KLaTi₂O₆ in Amm2 / PBE (remark: doubtful) / hole conductivity effective mass (directional harmonic mean) 1.282 mₑ
InSb₃Se₃Te₃, 2D slab / r²SCAN (remark: doubtful) / electron affinity 4.77 eV
ScRh3Co3P4 in P-6m2 / PBE / largest atomic spin magnetic moment 0.000 μ_B
chalcopyrite AgGaSe2 in I-42d / r²SCAN (remark: without LO-TO splitting) / highest optical phonon frequency at Γ 241 cm⁻¹ [experiment: highest zone-centre phonon = 252.1 cm⁻¹ (polarised infrared spectroscopy)]
SbInSe₂Te, 2D slab, keeping the SbGaSe₂Te lattice / PBEsol (remark: doubtful) / E_vac − E_VBM 4.45 eV
NaAgO in F-43m, +2% biaxial strain in the (001) plane, other dimensions held / PBEsol / lowest ω_opt(Γ) (< 0 if imaginary) 82.67 cm⁻¹
HfCr2Ta3N6 in Pmm2 / PBE / total magnetic moment per atom 0.44 μ_B/atom
InSc₂N₃ in P3̄m1 / PBEsol / computed bandgap energy 0.98 eV
MoCo₃GeSi₃ in R3 / PBE / ΔE_f -0.34 eV atom⁻¹
Pb2ZrTiO6 in R3m / r²SCAN / ΔE_f -2.62 eV atom⁻¹
perovskite GdScO₃, uniaxial strain ∥ [010]: -0.8% / r²SCAN / total magnetic moment per atom 1.40 μ_B/atom
YInN₂ in P4/mmm / PBE+D2 / atomic volume 13.8 Å³ per atom